Computed values

At the DFT (PBEsol) level, the rubidium zinc gold telluride RbZnAuTe2 [Cmme] shows an average volume per atom of 32.2 Å^3/atom.
According to hybrid DFT (HSE06), a (001)-oriented surface of titanium niobium germanide TiNbGe [I4/mmm] (14.2 Å film) has a DOS within ~0.2 eV of EF of 0.420 states/eV per atom.
According to MS-PBEl, a substitutional Sn impurity at the Ga site (Sn_{Ga}) (next to 1 Ga and 3 Te) in a sheet of ordered GaTe0.5S0.5 (1 in 18) (remark: doubtful) has a work function of 3.80 eV.
At the hybrid DFT (HSE06) level, Pt2Ni12Si7 [P-6] (remark: doubtful: it relaxed to a cell whose proportions differ from the given one's by over 8%) shows a DOS within ~0.4 eV of EF of 0.183 states/eV per atom.
At the HISS level, a (010)-oriented surface of hafnium vanadium oxide HfVO4 [P21/c] (7.7 Å film) shows a VBM depth below vacuum of 7.47 eV.
At the HSEsol level, the (010) surface of Ru2CoNiGe4 [Cm] (5.6 Å film) shows a DOS within ~0.2 eV of EF of 0.285 states/eV per atom.
According to r2SCAN+SOC, a neutral Ca vacancy (V_{Ca}) in ordered CaPt2Ga1.5Al0.5 [P-4m2] (30-atom cell) has a DOS within ~0.4 eV of EF of 0.389 states/eV per atom.
At the DFT (PBEsol) level, an intermetallic Ba2Pb(001) slab [Pnma] (10.6 Å film) shows a calculated VBM–CBM gap of 0.00 eV.
According to DFT-LDA, intermetallic ScZr9In2 [P4/mmm] has a DOS within ~0.4 eV of EF of 1.165 states/eV per atom.
At the DFT (r2SCAN) level, an intermetallic Mg5MnPt6(001) slab [Immm] (12.4 Å film) shows a net magnetic moment μ of 0.41 μB/atom.
According to hybrid DFT (HSE06), the strontium tin fluoride SrSnF6 [R-3m] has an average volume per atom of 14.1 Å^3/atom.
According to optB88-vdW, a K5HBr4(110) slab [I4/mmm] (13.0 Å film) has an E_vac − E_CBM of 0.89 eV.
At the DFT (r2SCAN) level, an ordered Zr0.8Ti0.2In(110) slab [P4/mmm] (8.7 Å film) shows a DOS within ~0.2 eV of EF of 0.971 states/eV per atom.
At the DFT-LDA level, a substitutional Cl impurity at the O site (Cl_{O}) (site 5 of 7) in beta-BaV2P4O14 (1 in 28) shows a total spin magnetic moment of the cell of 9 Bohr magnetons and a largest on-site spin moment of 2.055 Bohr magnetons.
At the r2SCAN+rVV10 level, intermetallic MnFe2Co9 [P4/mmm] (remark: doubtful: it includes the strain energy of another functional's geometry) shows a heat of formation of -0.01 eV atom⁻¹.
According to hybrid DFT (HSE06), Hf2ZrRu3Ge2Si [Amm2] (remark: doubtful: the cell and its end members may not have kept one structure) has a Hf3Ru3Ge2Si–Zr3Ru3Ge2Si mixing energy (P-62m endmembers as reference) of -0.186 meV atom⁻¹.
According to rev-vdW-DF2, Sb substituting for Se in Y2CSe [P63/mmc] (1 in 8) (remark: doubtful: it includes the strain energy of another functional's geometry) has a substitution energy of 3.01 eV.
According to DFT (r2SCAN), a substitutional Ba impurity at the Na site (Ba_{Na}) in sodium bismuth fluoride NaBiF6 [R-3] (1 in 4) (remark: doubtful: the moment doesn't fit the electron count, so bands are partly filled on this k-mesh) has a total spin magnetic moment of the cell of 0.507 Bohr magnetons and a largest on-site spin moment of 0.031 Bohr magnetons.
According to MACE-MPA-0+D3(BJ) (machine-learned potential), GeBiTe3 [P-31m] has an arithmetic mean of the Voigt and Reuss shear moduli of 15.29 GPa, a Young's modulus (Voigt–Reuss–Hill average) of 39.64 GPa, a C11 of 60.79 GPa, a C12 of 18.99 GPa, a C13 of 22.83 GPa and a C33 of 43.93 GPa.
At the rSCAN level, Ag3AsS3 [R3c] (remark: doubtful: it includes the strain energy of another functional's geometry) shows a heat of formation of -0.17 eV atom⁻¹. Measurements on it find a formation enthalpy of -111 kJ/mol (by high-temperature calorimetry).
According to DFT (r2SCAN), a substitutional Nb impurity at the Ta site (Nb_{Ta}) (next to 12 Pd) in intermetallic Ta3Pd7Au2 [I4/mmm] (1 in 6) has a DOS within ~0.4 eV of EF of 0.480 states/eV per atom.
According to r2SCAN+SOC, a substitutional Cu impurity at the Ir site (Cu_{Ir}) (site 1 of 3) in iridium platinum germanide Ir3PtGe4 [Pm] (1 in 12) has a DOS within ~0.4 eV of EF of 0.254 states/eV per atom.
At the rVV10 level, a freestanding sheet of MgSnGe2O6 [R3] (2 layers) (remark: doubtful: this method may have relaxed the cell to another structure than the given one) shows an energy of cleavage of 0.45 J/m^2.
According to PBEsol+DMFT, Ti4Co7Ge6 [Im-3m] has a largest paramagnetic-state d-shell local moment at long times of 0.152 Bohr magnetons and a largest unscreened (instantaneous) d-shell local moment of 1.611 Bohr magnetons.